First-principles data

Task: estimate the DFT (r2SCAN) result for Zn4SSe2Te (Cm).
Answer: directional harmonic mean hole mass ⟨1/mh*⟩⁻¹ 0.304 m_e

Task: estimate the DFT (PBE) result for Tb3NiSi2 (Pnma).
Answer: volume per atom 22.1 Å³/atom

Task: estimate the AM05 result for ordered CoGe0.25Si0.75 (P21) (remark: doubtful: it includes the strain energy of another functional's geometry).
Answer: formation energy from the elements -0.61 eV per atom

Q: What does CHGNet 0.3.0 (machine-learned potential) give for Nb2O5 (Pmmn) (uniaxially strained by +2% along [001])?
A: The volume per atom is 14.8 Å³/atom.
In experiments on unstrained Nb2O5 (C2/c), the volume is 11.91 Å³/atom (diffraction).